Crystal & Space group & System & Method & Volume per atom [Å^3/atom] & experimental value \\
\hline
tetragonal Pd₅YCaAsP & #99 & - & MACE-MPA-0 (machine-learned potential) & 18 & - \\
tetragonal W₂Ta₃ & #139 & - & PBEsol & 17 & - \\
tetragonal Al₂Au₂Ba & #129 & pressurized to 0.5 GPa & optB86b-vdW & 22 & - \\
Y3GaSe2 & C2/c & - & PET-OMat-S (machine-learned potential) & 25 & - \\
tetragonal Co₄Fe₃Si & #139 & - & r2SCAN & 11 & - \\
orthorhombic ZnSrF₄ & #63 & - & HSE06 & 15 & ZnSrF4 (I41/a): volume = 14.42 Å³/atom (diffraction) \\
tetragonal Ge₃C₂ & #119 & - & PBEsol & 14 & - \\
tetragonal Ni₂PtTiGe₂ & #99 & - & PET-OMat-S (machine-learned potential) & 14 & - \\
cubic UAs & #221 & - & HSE06 & 22 & UAs (Fm-3m): volume = 23.96 Å³/atom (diffraction) \\
tetragonal Co₃GeTe₄ & #121 & - & PET-OMat-S (machine-learned potential) & 25 & - \\
trigonal CaBa₃Si₂O₉ & #164 & - & r2SCAN & 13 & - \\
tetragonal AuLa₃N₃ & #123 & uniaxial strain ∥ [100]: +2.25% & r2SCAN & 19 & - \\
tetragonal Y₄Li₄Ba & #139 & - & HSE06 & 31 & - \\
Ag2PdAu9 & C2/m & - & EAM (force field) & 17 & - \\
rhombohedral Al₃NiSc₂ & #166 & - & r2SCAN & 17 & - \\
monoclinic Pd₂SrBa₃O₆ & #5 & - & r2SCAN & 17 & - \\
hexagonal Sn₃Ag₂CuY₃ & #189 & - & PET-MAD-S 1.6 (machine-learned potential) & 23 & - \\
cubic Ta₂Ca₂O₇ & #227 & - & LAK & 13 & volume = 12.67 Å³/atom (diffraction) \\
orthorhombic Zn₃MgSeTe₃ & #38 & - & r2SCAN & 28 & - \\
orthorhombic Ge₃C & #44 & - & r2SCAN+rVV10 & 17 & - \\
1T-HfSe₂ & #164 & - & vdW-DF2 & 28 & - \\
orthorhombic Ga₂Cu₃Au₃ & #47 & - & r2SCAN+SOC & 15 & - \\
orthorhombic Zn₃MgCa₃ & #44 & - & PET-OMAD-S (machine-learned potential) & 25 & - \\
rhombohedral Al₂PtEu & #166 & - & HSE06 & 22 & - \\